| formula | space group | system | experimental value | method | remark | result |
|---|---|---|---|---|---|---|
| hexagonal FeGa2Si | P63/mmc | (0001) in-plane biaxial strain of -1.2% | - | r²SCAN | - | atomic volume 13.2 Å^3/atom |
| PdIn | P63/mmc | - | - | rSCAN | - | N(E) within ~0.2 eV of EF 0.355 states/eV per atom; average electron speed at the Fermi level 8.941 10⁵ m/s |
| HfV3Ga2N2 | P3m1 | - | - | SevenNet-0 (machine-learned potential) | - | lowest Γ-point phonon frequency excluding acoustic modes (imaginary reported as negative) 53.76 cm-1 |
| tetragonal Sr2CoAuP | P4/mmm | - | - | HSE06 | without LO-TO splitting | ω_max(Γ) 606 cm-1 |
| orthorhombic Ga5Sb3Se3 | Pmm2 | - | - | r²SCAN+SOC | - | atomic volume 28.1 Å^3/atom |
| monoclinic Al3BN2P2 | Cm | - | - | SG4 | - | calculated E_gap 0.24 eV |
| Sc2IrCu | Fm-3m | +1.6% biaxial strain in the (110) plane | - | r²SCAN | - | atomic volume 17.0 Å^3/atom |
| hexagonal TiPdGe | P-62m | - | volume = 15.52 Å³/atom (293 K, diffraction) | HSE06 | - | atomic volume 15.4 Å^3/atom |
| monoclinic Sc2AlInO6 | P21/c | - | - | GGA-PBEsol | - | static εr 29.4 |
| orthorhombic HfSc2Mn3Ge3 | Amm2 | - | - | HSE06 | - | heat of formation -0.62 eV per atom |
| triclinic CsTaOBrF3 | P1 | - | - | r²SCAN+D3(BJ) | doubtful | hole effective mass mh* harmonically averaged over directions 5.226 m_0 |
| trigonal Ca2Au2PSb | P3m1 | at 3 GPa | - | MS2 | - | N(E) within ~0.2 eV of EF 0.112 states/eV per atom |
| trigonal GaPbIO6 | P312 | - | - | GW (G0W0@HSE06) | - | calculated E_gap 4.46 eV |
| SrPd2Zn | R-3m | - | - | HSE06 | - | lowest Γ-point phonon frequency excluding acoustic modes (imaginary reported as negative) 73.92 cm-1 |
| V4MoC4 | I4/m | - | - | LDA | - | N(E) within ~0.2 eV of EF 0.505 states/eV per atom |
| HfGaSe | P4/nmm | - | - | vdW-DF3-opt2 | - | N(E) within ~0.2 eV of EF 0.454 states/eV per atom |